Computed values

- YAB (yttrium aluminium borate): MS2 volume 9.0 Å³ per atom [experiment: volume 9.02 Å³/atom (diffraction)]
- aragonite-type lead(II) carbonate: r²SCAN+D4 volume 13.3 Å³ per atom [experiment: volume 13.50 Å³/atom (diffraction)]
- rhombohedral manganese bismuth telluride [R$\bar{3}$m]: rev-vdW-DF2 isotropic shear modulus 19.0 GPa, isotropic Young's modulus 47.8 GPa, isotropic Poisson's ratio 0.261, elastic constant C11 65.8 GPa, elastic constant C12 22.1 GPa, elastic constant C13 22.7 GPa
- schafarzikite (FeSb$_{2}$O$_{4}$): r²SCAN+D3 (remark: D3 may have made this false; in its own antiferromagnetic order) net moment 0.00 μB per atom
- Tl6SeI4 [P4/mnc]: r²SCAN0 theoretical band gap 2.98 eV [experiment: band gap 1.86 eV (single crystal, indirect)]
- rhombohedral K$_{3}$B$_{6}$O$_{10}$Br [R3m], on the r2SCAN structure: PBEsol with ACBN0's U's theoretical band gap 7.47 eV
- monoclinic Pb$_{2}$Nb$_{2}$O$_{3}$(SeO$_{3}$)$_{4}$ [C2/c]: PBE0 theoretical band gap 4.76 eV [experiment: Pb2Nb2O3(SeO3)4 (monoclinic): band gap 3.15 eV]
- gallium monophosphide: BLYP (remark: without LO-TO splitting) top optical phonon 327 cm⁻¹ [experiment: highest zone-centre phonon 365 cm⁻¹ (zincblende, quoted experimental phonon frequency)]
- rhombohedral chromium(III) sulphate [R$\bar{3}$]: r²SCAN+D4 energy of formation -1.77 eV per atom [experiment: formation enthalpy -695.7 kcal/mol (298 K)]
- sursassite (Mn$_{2}$Al$_{3}$Si$_{3}$O$_{11}$(OH)$_{3}$): rVV10 volume 9.4 Å³ per atom [experiment: volume 9.33 Å³/atom (diffraction)]
- monoclinic Hg$_{3}$Se$_{2}$Br$_{2}$ [C2/m]: DFT (LDA) theoretical least direct gap 1.18 eV [experiment: band gap 2.22 eV (direct)]
- Na2Te [Fm-3m]: B3LYP lattice constant a 7.348 Å [experiment: a = 7.31 Å (fluorite, X-ray diffraction)]
- rock-salt ytterbium(II) sulfide [Fm$\bar{3}$m]: PBE0 lattice constant a 5.708 Å [experiment: a = 5.694 Å]
- cubic diantimony trioxide [Fd$\bar{3}$m]: r²SCAN+D4 volume 17.3 Å³ per atom [experiment: volume 17.34 Å³/atom (diffraction)]
- rhombohedral chromic bromide [R$\bar{3}$]: DFT-PBE spin moment of Cr 2.80 μB [experiment: ordered moment 2.83 μB (rhombohedral BiI3 type, for Cr, polarized neutron diffraction)]
- sulvanite copper niobium selenide: SCAN lattice constant a 5.632 Å [experiment: a = 5.655 Å (powder XRD)]